Formula	Space group	Case	Functional	Remark	Result	observed
HgSn2ZnTe4	C2/m, monoclinic	-	r2SCAN+rVV10	-	near-Fermi-level density of states (DOS, window half-width ≈ 0.2 eV) 0.385 states/eV per atom	-
GaAl4BAs6	Cm, monoclinic	-	DFT-HSE06	-	cell volume per atom 21.3 Å³/atom	-
In7Zn2	P-31m, trigonal	keeping the In7Pb2 lattice	vdW-DF-C09	doubtful	near-Fermi-level density of states (DOS, window half-width ≈ 0.2 eV) 0.568 states/eV per atom	-
K2NaLiTe2	P-4m2, tetragonal	-	DFT-PBEsol	-	long-wavelength refractive index n∞ averaged over polarisation directions 2.110; birefringence Δn (ne − no) -0.046	-
TaW2Ga	P4/mmm, tetragonal	-	DFT-HSE06	-	theoretical band gap 0.00 eV	-
Hg3STe2	Cmc21	-	PET-OMAD-S (machine-learned potential)	without LO-TO splitting	top zone-centre optical mode 250 cm-1	-
hexagonal Mn3Ge	P63/mmc	-1.5% uniaxial strain along [0001]	MACE-MPA-0 (machine-learned potential)	-	frequency of the lowest Γ-point optical mode (negative values denote imaginary frequencies) 83.28 cm-1	-
HfNb3Se6	R-3, rhombohedral	-	DFT-r2SCAN	-	mh* (harmonic average over directions) 3.521 m_e	-
Pb4HgS3Se2	R3m, rhombohedral	-	MS-B86bl	-	formation energy -0.33 eV/atom	-
SrCO3	R3m, rhombohedral	ε_[1-100] = -1%, uniaxial	DFT-HSE06	-	theoretical band gap 6.26 eV	-
Hf4C2AsSe	P-6m2, hexagonal	-	AM05	-	near-Fermi-level density of states (DOS, window half-width ≈ 0.2 eV) 0.325 states/eV per atom	-
Cd3ZnSe3Te	P3m1, trigonal	-	r2SCAN-L	-	mh* (harmonic average over directions) 0.266 m_e	-
SrCuSF	P4/nmm, tetragonal	-	MS-B86bl	-	cell volume per atom 17.3 Å³/atom	volume = 16.94 Å³/atom (diffraction)
Zn3S2Te	Imm2, orthorhombic	-	Stillinger-Weber (force field)	-	cell volume per atom 22.8 Å³/atom	-
PtF3	R-3c	-	DFT-r2SCAN	-	near-Fermi-level density of states (DOS, window half-width ≈ 0.2 eV) 0.593 states/eV per atom	-
Zn2CdHgS3Se	Amm2	+2.25% biaxial strain in the (100) plane	DFT-PBEsol	-	strain energy 7.902 meV atom⁻¹; average in-plane stress (tensile positive) 2.463 GPa	-
Sc4Al3	P6/mmm, hexagonal	-	DFT (LDA)	-	cell volume per atom 19.1 Å³/atom	-
LaZrN2	R-3m, rhombohedral	keeping the YZrN2 lattice	DFT-r2SCAN	-	resistivity–mean free path product in the basal plane 13.88 10⁻¹⁶ Ω m²; out-of-plane (c-axis) ρλ product 10.94 10⁻¹⁶ Ω m²	-
Tl2SnTe	I-42d, tetragonal	-	TPSS	doubtful: it includes the strain energy of another functional's geometry	formation energy 0.08 eV/atom	-
Ca2CoPt3	C2/m, monoclinic	-	DFT-r2SCAN	-	near-Fermi-level density of states (DOS, window half-width ≈ 0.4 eV) 0.529 states/eV per atom; Voigt–Reuss–Hill shear modulus 56.66 GPa; VRH Young's modulus 148.0 GPa; max. atomic spin moment ms 1.954 Bohr magnetons; Poisson's ratio from the Hill-averaged bulk and shear moduli 0.306; longitudinal wave velocity of the polycrystalline aggregate 4.265 km s⁻¹	-
InSc2Zr	P4/mmm, tetragonal	-	SOGGA	-	cell volume per atom 22.2 Å³/atom	-
YCuSe2	Pnma	-	DFT-PBEsol	-	incompressibility 62 GPa	-
LaPdMnGe2	I-4m2, tetragonal	-	DFT (LDA)	-	near-Fermi-level density of states (DOS, window half-width ≈ 0.2 eV) 0.582 states/eV per atom; degree of spin polarisation around EF -4.20 %; max. atomic spin moment ms 3.302 Bohr magnetons	-
GaAl3As2Sb2	P3m1, trigonal	[0001]–[11-20] shear strain: +3.38%	PET-OMat-S (machine-learned potential)	-	frequency of the lowest Γ-point optical mode (negative values denote imaginary frequencies) 40.82 cm-1	-
Cu2VS4	P-42m, tetragonal	(001) plane strained biaxially by +0.8%	rVV10	without LO-TO splitting	top zone-centre optical mode 442 cm-1	-
ScMoN3	Ama2, orthorhombic	-	PET-OMat-S (machine-learned potential)	-	Voigt–Reuss–Hill shear modulus 54.98 GPa; VRH Young's modulus 145.1 GPa; Poisson's ratio from the Hill-averaged bulk and shear moduli 0.320; longitudinal wave velocity of the polycrystalline aggregate 6.739 km s⁻¹; aggregate shear-wave velocity VS 3.467 km s⁻¹; Debye temperature (elastic) 488.1 K	-
Mg3CdGe8	R-3m, rhombohedral	-	AM05	-	cell volume per atom 21.2 Å³/atom	-
BaMgAg2Zn	Imm2, orthorhombic	-	DFT-PBEsol	-	room-temperature resistivity 17.3 uOhm cm	-
V2C	R-3m, rhombohedral	keeping the Mo2C lattice	DFT-r2SCAN	without LO-TO splitting	top zone-centre optical mode 640 cm-1	-
MgSO4	I41/amd, tetragonal	-	DFT-HSE06	-	theoretical band gap 8.03 eV	-
Ti3W2	R-3m, rhombohedral	-	EAM (force field)	-	cell volume per atom 17.0 Å³/atom	-
chalcopyrite CuGaSe2	-	(110) plane strained biaxially by +0.75%	DFT-r2SCAN	without LO-TO splitting	top zone-centre optical mode 242 cm-1	unstrained CuGaSe2 (I-42d): highest zone-centre phonon = 257 cm⁻¹ (polarised infrared reflectivity)